DFT results

r²SCAN+rVV10 gives orthorhombic Er3O2F5 (space group Pnma, orthorhombic) (remark: 4f moments left out) a net moment of 0.00 μB per atom. r2SCAN meta-GGA gives a tetragonal Zr2Zn(1 0 3) slab (space group I4/mmm, tetragonal) a surface energy of 1.67 J/m². r²SCAN+rVV10 predicts that an orthorhombic Ag8CrSn3Te4S8(0 1 0) slab (space group Fmm2, orthorhombic) (remark: may be polar) has a surface energy of 0.46 J/m². r²SCAN+U predicts that trigonal BaZn2V2O8 (space group P-3, trigonal) has a shear modulus of 20 GPa and a Young's modulus of 55 GPa. r²SCAN+rVV10 predicts that hexagonal AlTi2V2N3 (space group P6_3/mmc, hexagonal) has an elongation of the equilibrium shape of 1.28, a flatness of the equilibrium shape of 1, a share of the equilibrium shape on its main form of face of 46 %, a mean surface energy of the equilibrium shape of 2.398 J/m², a formation energy of a 5 nm particle of -1.275 eV per atom and a sphericity of the equilibrium shape of 0.94. r2SCAN meta-GGA gives a monoclinic Ta11PtSi24(0 2 1) slab (space group C2, monoclinic) a surface energy of 1.96 J/m². r2SCAN meta-GGA gives A-type Nd2O3 a volume of 15.5 Å³ per atom. Measurements on Nd2O3 (P321) find a volume of 15.35 Å³/atom (diffraction). r²SCAN+rVV10 gives Mg2CdS3 (space group Cmc21) a volume of 23.3 Å³ per atom.